* Ho2Co4Cu2P5 [I4/mmm]: DFT (PBE) volume 13.9 Å³ per atom
* thortveitite-type dimanganese diphosphate: DFT (PBE) volume 11.9 Å³ per atom; vs experimental value: volume 11.45 Å³/atom (diffraction)
* B2 AgSc [Pm$\bar{3}$m, No. 221]: optB86b-vdW volume 19.7 Å³ per atom; vs experimental value: volume 19.86 Å³/atom (diffraction)
* KBiHf2O6 [Amm2], at 10 GPa: PET-OMAD-S (machine-learned potential) volume 13.1 Å³ per atom
* gamma-TaNO, (001) biaxial strain, ε = +1%: PET-OMAD-S (machine-learned potential) volume 13.6 Å³ per atom; vs experimental value: unstrained TaNO (C2/m): volume 13.51 Å³/atom (diffraction)
* Mo$_{2}$WN$_{3}$ [P$\bar{3}$m1, No. 164]: DFT (LDA) volume 9.7 Å³ per atom
* PdCo$_{3}$ [Pmmm, No. 47]: MACE-MPA-0 (machine-learned potential) volume 12.2 Å³ per atom
* Mg$_{3}$B$_{2}$Se$_{6}$ [Pnnm, No. 58]: DFT (PBE) volume 22.0 Å³ per atom
* ZnCdLi$_{2}$F$_{6}$ [R3, No. 146]: WC volume 11.1 Å³ per atom
* ordered Nb$_{0.25}$Ta$_{0.75}$Si [Pmmm, No. 47], pressure: 5 GPa: PET-OMAD-S (machine-learned potential) volume 15.0 Å³ per atom
* PdIrSi$_{2}$ [Pmc2$_{1}$, No. 26]: PET-OMat-S (machine-learned potential) volume 14.8 Å³ per atom
* ordered Ge$_{0.5}$Si$_{0.5}$O$_{2}$ [Cmmm, No. 65], +0.5% [100] uniaxial strain: DFT (PBE) volume 8.9 Å³ per atom
* 4H-carbon: SCC-DFTB (tight binding) volume 5.6 Å³ per atom; vs experimental value: C (Fd-3m): volume 5.67 Å³/atom (diffraction)
* ordered Ti$_{0.25}$Zr$_{0.75}$O$_{2}$ [C222, No. 21]: MACE-MPA-0+D3(BJ) (machine-learned potential) volume 14.0 Å³ per atom
* Ti2MoN3 [Immm]: DFT (PBE) volume 9.8 Å³ per atom
* Hf2GeSiO8 [I-4], at 6 GPa: MACE-MPA-0 (machine-learned potential) volume 10.0 Å³ per atom